Computed values

Formula & Space group & Case & Method & Remark & Electron affinity [eV] & measured \\
\hline
SnZnS$_{2}$ & - & Cu replacing Zn in a sheet, 1-in-8 replacement & GAM & doubtful & 5.58 & - \\
ScGaN$_{2}$ & C2/m & (010) slab, 6.2-Å-thick slab & HSE12s & doubtful: the cells may differ in a second way, such as a distortion that only some of them made, so their differences needn't come from the stated change & 2.82 & - \\
RbSb$_{2}$Se$_{4}$ & P-1 & (001) slab, 9.3-Å-thick slab & PBEsol+D3 & - & 3.29 & - \\
In2AlAs3 & P63mc & (10-10) surface, 7.3 Å film & HLE17 & - & 4.83 & - \\
BaCdO$_{2}$ & Pnma & (001) slab, 6.0-Å-thick slab & HSE06 & - & 2.80 & - \\
HCoOCl & P6$_{3}$mc & (11-20) slab, 6.6-Å-thick slab & r2SCAN & - & 4.82 & - \\
TiSiO$_{4}$ & Cmmm & (010) slab, 12.6-Å-thick slab & LDA+U & - & 6.38 & - \\
BaBePH & P3m1 & (11-20) surface, 13.9 Å film & r2SCAN & - & 2.05 & - \\
BaAgAsTe3 (110) surface & P21/m, no. 11 & 7.8 Å film & HSE06 & - & 3.12 & - \\
TeAsCl & - & ultrathin sheet & N12 & doubtful & 3.28 & - \\
Ga$_{4}$N$_{3}$P & R3m & (11-20) slab, 6.7-Å-thick slab & PBEsol & - & 4.28 & - \\
KSbF6 & Fm-3m & (001) surface, 4.5 Å film & PBEsol+D3(BJ) & - & 4.23 & - \\
WMoSSe$_{3}$ & P2$_{1}$/m & ultrathin sheet, thickness 1 layer & PBEsol & doubtful & 4.01 & - \\
SnGeSb$_{4}$Te$_{8}$ & C2/m & ultrathin sheet, 2 ML & r2SCAN+rVV10 & - & 4.25 & - \\
SrTe & P6$_{3}$/mmc & (10-10) slab, 15.9-Å-thick slab & LDA & - & 3.62 & SrTe (Fm-3m): electron affinity = 2.4 eV (temperature dependence of conductivity and thermionic emission) \\
Cs$_{3}$AuGe$_{4}$ & Pmmn & (001) slab, 12.2-Å-thick slab & r2SCAN & - & 2.26 & - \\
K$_{4}$MgCdSn$_{2}$ & P-6m2 & (11-20) slab, 7.8-Å-thick slab & r2SCAN & - & 2.53 & - \\
GeSi$_{3}$ & Pmmn & (100) slab, slab thickness 5.8 Å, H-passivated & HSE06 & - & 3.02 & - \\
cesium hexachlorocerate(IV) & P-3m1, No. 164 & (0001) surface plane, 18.0 Å film & HSE06 & - & 4.46 & - \\
YInO$_{3}$ & Pnma & (001) slab, 5.5-Å-thick slab & r2SCAN+D3(BJ) & - & 3.66 & - \\
Sn2Ge3C & Imm2 & (100) surface, 3.9 Å film & PBEsol & - & 4.04 & - \\
Ge2SSe & Pmc21 & sheet, 2 layers & PBE0@PBE & doubtful & 2.97 & - \\
Cu2ZnSnSeTe3 & Cm & (010) surface, 4.2 Å film & GAM & - & 4.25 & - \\
Ba$_{2}$GeNAs & P2$_{1}$/m & (010) slab, 10.4-Å-thick slab & HSE06 & - & 2.37 & - \\